zinc telluride in F4̄3m, uniaxial [111] strain of +2% by HSE06@PBE => theoretical smallest direct gap 2.074 eV; vs measured: unstrained ZnTe (sphalerite, F-43m): band gap = 2.25 eV (at Γ)
LiAsF6 in R-3 by HSE06@PBE => theoretical smallest direct gap 7.812 eV
Cd2HgS3 in Imm2 by HSE06@PBE => theoretical smallest direct gap 1.445 eV
PbFCl-type SrFCl by DFT (PBE) => theoretical smallest direct gap 5.967 eV
marcasite ferrous disulfide, pressure: 10 GPa by DFT-LDA => theoretical smallest direct gap 1.373 eV
beta-strontium carbodiimide, -0.8% (0001) biaxial strain by HSE06@PBE => theoretical smallest direct gap 5.471 eV
B₃N₂As in I4̄m2, uniaxial [100] strain of -2% by HSE06 hybrid DFT => theoretical smallest direct gap 1.566 eV
O3-NaRhO2 in R-3m by GW (G0W0@PBE) => theoretical smallest direct gap 2.669 eV; vs measured: band gap = 1.8 eV (298 K, UV-vis diffuse reflectance)
half-Heusler YNiSb, +3.6% (001) biaxial strain by DFT (PBEsol) (remark: doubtful: the gap is so narrow that the bands may be crossed or inverted) => theoretical smallest direct gap 0.971 eV
K₄CdSb₂ in R3̄m by LAK => theoretical smallest direct gap 1.127 eV
InAl₂P₃ in I4̄m2, with the lattice vectors of InAl₂As₃ by PBE0@PBE => theoretical smallest direct gap 2.762 eV
zinc blende gallium monophosphide by HSE06 hybrid DFT => theoretical smallest direct gap 2.716 eV; vs measured: smallest direct gap = 2.9 eV (0 K)